DFT (LDA) run on rock-salt BaO in Fm-3m, at 1.5 GPa finished: theoretical E_g = 1.7 eV [lab value: BaO (Fm-3m) at ambient pressure: band gap = 3.8 eV]
HSE06@PBE run on trigonal CaAs2O6 in P-31m, using the CaSb2O6 cell parameters finished: theoretical E_g = 3.1 eV
HSE06@PBE run on cubic strontium fluoride finished: theoretical E_g = 9.1 eV
HSE06@PBE run on rock-salt SrS in Fm-3m, +2.4% uniaxial strain along [111] finished: theoretical E_g = 3.5 eV [lab value: unstrained SrS (Fm-3m): band gap = 4.1 eV]
HSE06@PBE run on rock-salt MgS in Fm-3m, -1.5% uniaxial strain along [110] finished: theoretical E_g = 3.8 eV
hybrid DFT (HSE06) run on SiSn in P3m1 finished: theoretical E_g = 1.0 eV
DFT-PBEsol run on A15 V3Ir finished: theoretical E_g = 0.0 eV [lab value: band gap = 0 eV (A15, a metal, no gap)]
DFT-PBE run on trigonal BeZnSe2 in P3m1 finished: theoretical E_g = 2.1 eV
DFT-PBEsol run on MgZnSe2 in P3m1, -1.5% biaxial strain in the (0001) plane, other dimensions held finished: theoretical E_g = 1.7 eV
DFT-PBE run on rock salt zinc(II) oxide finished: theoretical E_g = 0.8 eV [lab value: ZnO (P63mc): band gap = 3.2 eV (bulk)]
DFT-PBEsol run on rhombohedral Al4C3 in R-3m finished: theoretical E_g = 1.2 eV [lab value: band gap = 2.3 eV (single crystal, optical absorption)]
HSE06@PBE run on tetragonal YBi2O4I in P4/mmm finished: theoretical E_g = 2.3 eV
HSE06@PBE run on B1 sodium fluoride finished: theoretical E_g = 8.5 eV [lab value: band gap = 11.5 eV]
PBEsol+SOC run on niggliite (PtSn) finished: theoretical E_g = 0.0 eV [lab value: band gap = 0 eV (B8_1, a metal, no gap)]
DFT-PBE run on cubic LaSc3As4 in Pm-3m finished: theoretical E_g = 0.0 eV
DFT (r2SCAN) run on antifluorite Li2Se in Fm-3m finished: theoretical E_g = 3.5 eV
DFT (r2SCAN) run on zinc blende aluminium phosphide finished: theoretical E_g = 1.9 eV [lab value: band gap = 2.43 eV]
HSE06@PBE run on tetragonal lanthanum oxytelluride in I4/mmm, ε_biax = +4.5% in the (001) plane, all other strains zero finished: theoretical E_g = 2.9 eV
PBE0@PBE run on CaCd2P2 in P-3m1, -1.2% biaxial strain in the (0001) plane finished: theoretical E_g = 2.4 eV [lab value: unstrained CaCd2P2 (P-3m1): band gap = 1.58 eV (powder, photoluminescence)]
DFT-PBEsol run on β-cristobalite silicon dioxide in I-42d, uniaxial [001] strain of -2% finished: theoretical E_g = 5.8 eV [lab value: unstrained SiO2 (hexagonal, P3121): band gap = 8.9 eV (direct)]
DFT (r2SCAN) run on NaAlSi in P4/nmm finished: theoretical E_g = 0.0 eV [lab value: band gap = 0 eV (a metal, no gap)]
DFT-PBE run on cubic Laves phase LuAl2 finished: theoretical E_g = 0.0 eV [lab value: band gap = 0 eV (a metal, no gap)]
GW (G0W0 from PBEsol) run on aluminum nitride, under 3 GPa pressure finished: theoretical E_g = 5.9 eV [lab value: AlN (hexagonal, P63mc) at ambient pressure: band gap = 6.28 eV (0 K)]
DFT (r2SCAN) run on Ir2CS in P63/mmc finished: theoretical E_g = 0.0 eV